LaTiGe (P4/nmm): calculated and measured properties

### Lattice constant c
| source | value | notes |
|---|---|---|
| DFT (PBEsol) | 7.887 Å | calculated |
| expt. | 8.013 Å | powder X-ray diffraction |
| expt. | 8.09 Å | powder X-ray diffraction |

### Lattice constant a
| source | value | notes |
|---|---|---|
| DFT (PBEsol) | 4.118 Å | calculated |
| expt. | 4.157 Å | powder X-ray diffraction |
| expt. | 4.17 Å | powder X-ray diffraction |